At the LDA level, Hf1 Mn2 O6 Ti1 (R3, #146) ((0001)-plane biaxial strain: -0.5%) shows a largest spin moment on one atom of 4.011 μB, an energy relative to the unstrained cell of 0.518 meV/atom and a mean in-plane stress, positive in tension of -1.347 GPa.
According to MS2, ZrTiO4 (P21212) (remark: doubtful: it includes the strain energy of another functional's geometry) has an energy of formation of -3.40 eV per atom. As measured, ZrTiO4 (Pbcn) has a formation enthalpy of -2024.1 kJ/mol (298 K).
At the PBE level, full-Heusler MnCo2Si (at a pressure of 7.5 GPa) shows a net moment of 1.25 μB per atom. In experiments on MnCo2Si (L2_1 Heusler, Fm-3m) at ambient pressure, the saturation moment per atom is 1.25 μB.
At the PBE level, C2 Hf1 Ta1 (R-3m, #166) shows a volume of 11.8 Å³ per atom.
According to PBEsol, palladium(II) selenide (PdSe) (P4_2/m, #84) (uniaxial ε_[110] = -3.6%, ε⊥ = 0) has a density of states within about 0.4 eV of the Fermi level of 0.210 states/eV per atom, an energy relative to the unstrained cell of 12.23 meV/atom and a uniaxial stress, positive in tension of -5.609 GPa.
According to LDA, B2 Co1 V1 (I-4m2, #119) has a density of states within about 0.2 eV of the Fermi level of 0.495 states/eV per atom.
According to PBE, ordered Sc0.5Ga0.5N (P4/mmm, #123) ((100)-plane biaxial strain: -0.5%) has a volume of 10.7 Å³ per atom.
According to HSE06@PBE, a freestanding sheet of Ga1 Sb1 Se1 Te2 has a theoretical smallest direct gap of 1.126 eV.
According to TPSS, Ga1 O3 Y1 (P6_3/mmc, #194) has a theoretical band gap of 2.79 eV.
At the PBEsol level, silicon carbide (SiC) (P3m1, #156) (under uniaxial strain of +3% in the [0001] direction) shows a volume of 10.6 Å³ per atom. As measured, unstrained SiC (R3m) has a volume of 10.33 Å³/atom (diffraction).
According to HSE06, ordered Zr0.5Hf0.5O2 (P2_1/c, #14) has a theoretical band gap of 5.41 eV.
According to PBEsol, VTaO4 (I41md) (+2% biaxial strain in the (001) plane, other dimensions held) has a mean distance to the nearest neighbour of 1.994 Å, a shortest distance from V to its first shell of neighbours of 2.007 Å and a longest distance from V to its first shell of neighbours of 2.032 Å.